compound; space group; case; experimental value; method; remark; result
TaLaBa2O6; #12; -3% (001) biaxial strain, out-of-plane dimension fixed; -; GW (G0W0 from HSE06); -; calculated direct band gap 5.742 eV
MgPbSrO2ICl; #8; using the SrPbCdO2ICl cell parameters; -; HISS+SOC; -; calculated direct band gap 4.045 eV
LiZrRhSn; F-43m; -1.5% biaxial strain in the (001) plane; -; HSE06 hybrid DFT; -; calculated direct band gap 2.359 eV
PbHgBr2I2; C2/m; -; -; DD-PBE0; -; calculated direct band gap 2.626 eV
MgHgS2; R-3m; +0.5% biaxial strain in the (0001) plane; -; r2SCAN meta-GGA; -; calculated direct band gap 2.454 eV
Na4Se3S; #156; -; -; HSE06 hybrid DFT; -; calculated direct band gap 1.635 eV
Rb4HCl3; #65; at 6 gigapascals; -; r2SCAN meta-GGA; -; calculated direct band gap 4.580 eV
AlInSTe; #6; -; -; r2SCAN0; -; calculated direct band gap 2.787 eV
ZnHg3SeTe3; #25; +2.4% (001) biaxial strain, out-of-plane dimension fixed; -; HISS; -; "calculated direct band gap 0.540 eV; energy relative to the unstrained structure 11.55 meV atom⁻¹; mean in-plane stress σ_∥ (positive = tensile) 2.337 GPa"
Al5P2As2Sb; #119; -; -; HSE06 hybrid DFT; -; calculated direct band gap 1.776 eV
HgMgTe2; #115; -; -; vdW-DF3-opt1; -; calculated direct band gap 0.545 eV
GaZn2PN4; #82; (001)-plane biaxial strain: +3%; -; DFT (PBEsol); -; calculated direct band gap 2.777 eV
chalcopyrite AGS; #122; (110)-plane biaxial strain: +3%; unstrained AgGaS2 (I-42d): band gap 2.7 eV; DD-r2SCANH; -; calculated direct band gap 2.461 eV
GaIn6AlN8; #156; using the ScIn6GaN8 cell parameters; -; HISS; -; calculated direct band gap 1.659 eV
YSH; #187; -; -; AM05; -; calculated direct band gap 2.015 eV
tellurium; #152; strained +3% in shear between [0001] and [1-100]; unstrained Te (hexagonal, P3121): band gap 0.32 eV (electrical conductivity); HSE03; -; "calculated direct band gap 0.720 eV; energy relative to the unstrained structure 2.619 meV atom⁻¹; shearing stress 0.820 GPa"
AlAuS2; #5; -; -; HSE06 hybrid DFT; -; calculated direct band gap 2.722 eV
ZnMgSi2Sb3P; #1; ε_[001] = -0.8%, uniaxial; -; HSE06 hybrid DFT; -; "calculated direct band gap 1.289 eV; energy relative to the unstrained structure 0.447 meV atom⁻¹; uniaxial stress (+ tensile, − compressive) -0.679 GPa"
AlIn4P5; #82; -; Al0.2In0.8P (P63mc): band gap 1.8 eV (nanostructure, 300 K, broad cathodoluminescence peak assigned to the shell); r2SCAN meta-GGA; -; calculated direct band gap 1.540 eV
GaInSc2N4; #160; -; -; B1WC; -; calculated direct band gap 2.570 eV
CsPbIrH6; P3m1; -; -; HSE06 hybrid DFT; -; calculated direct band gap 3.143 eV
Sc3InN4; I4/mmm; +1% uniaxial strain along [001]; -; HLE17; -; calculated direct band gap 1.073 eV
Bi3O4I; P4/mmm; -; -; AM05; -; calculated direct band gap 1.741 eV
BaMgAsBr; P4/nmm; +2% biaxial strain in the (110) plane; -; HSE06 hybrid DFT; -; "calculated direct band gap 2.011 eV; energy relative to the unstrained structure 4.877 meV atom⁻¹; mean in-plane stress σ_∥ (positive = tensile) 1.281 GPa"
alpha-germanium monoselenide; -; ε_[010] = +0.5%, uniaxial; unstrained GeSe (orthorhombic layered, Pnma): smallest direct gap 1.21 eV (300 K, photoreflectance); HSE06 hybrid DFT; -; calculated direct band gap 1.462 eV
AlLaLi2O4; #121; -; -; optB88-vdW; -; calculated direct band gap 4.741 eV
InBN2; #115; at 4.5 gigapascals; -; r2SCAN meta-GGA; -; calculated direct band gap 1.188 eV
Cd4STe3; #38; -; -; DFT-LDA; doubtful: the gap is so narrow that the bands may be crossed or inverted; calculated direct band gap 0.128 eV
Ga2Se2S; Cm; -; -; PBE0+SOC; -; calculated direct band gap 2.442 eV
YRb3Br6; #148; -; -; HSE06 hybrid DFT; -; calculated direct band gap 5.651 eV
Na3TeF; #221; at 6 gigapascals; -; HSE06 hybrid DFT; -; calculated direct band gap 4.257 eV
In3AlPAs3; Pmm2; at 4 GPa; -; B3LYP; -; calculated direct band gap 1.347 eV